Computed values

| formula | symmetry | case | functional | remark | calculated energy gap [eV] | experiment |
|---|---|---|---|---|---|---|
| GeSi5C6 | P3m1 | cell parameters taken from SnSi5C6 | GFN1-xTB (tight binding) | - | 1.97 | - |
| ordered ZrSe0.5Te1.5 | P3m1 | cell parameters taken from Mo2SeTe3 | DFT-HSE06 | - | 0.00 | - |
| CdIn2O4 | Imma | (001) plane strained biaxially by +1.5% | DFT-HSE06 | - | 1.64 | - |
| CaLaNi2S6 | Fm-3m | - | DFT (LDA) | - | 0.00 | - |
| CdInGaSe4 | I-4 | - | HSE06@PBE | - | 1.94 | - |
| ordered Zr0.5Ti0.5O2 | Cmmm | (100) plane strained biaxially by -2.4% | optB88-vdW | - | 2.04 | unstrained Zr0.5Ti0.5O2 (alloy, Pbcn): band gap 3.65 eV (diffuse reflectance at room temperature) |
| ZnCdSeTe | P3m1 | - | DFT (LDA) | - | 0.63 | - |
| BaTaO3 | Pm-3m | (111) plane strained biaxially by -2% | rev-vdW-DF2 | - | 0.00 | - |
| thortveitite-type Cd2As2O7 | C2/m | +1.5% biaxial strain in the (001) plane | DFT (LDA) | - | 1.36 | - |
| γ-GaSe | R3m | +2.4% equibiaxial strain in (0001), other strain components zero | DFT-r2SCAN | - | 0.97 | unstrained GaSe (R3m): band gap 2.1 eV (Photoluminescence) |
| Ge3Sn3N8 | Pm | - | DFT-r2SCAN | - | 1.13 | - |
| ordered HfS0.25Se1.75 | P3m1 | - | rev-vdW-DF2 | doubtful | 0.40 | - |
| MoSeTe | R3m | - | HSE06@PBE | - | 0.92 | - |
| Na3In | I4/mmm | under an applied pressure of 2 GPa | WC | - | 0.00 | - |
| In2AlSb3 | I-4m2 | - | DFT-PBEsol | - | 0.19 | - |
| TaVO5 | Pm | at 20 GPa | GW (G₀W₀@PBE) | - | 2.51 | - |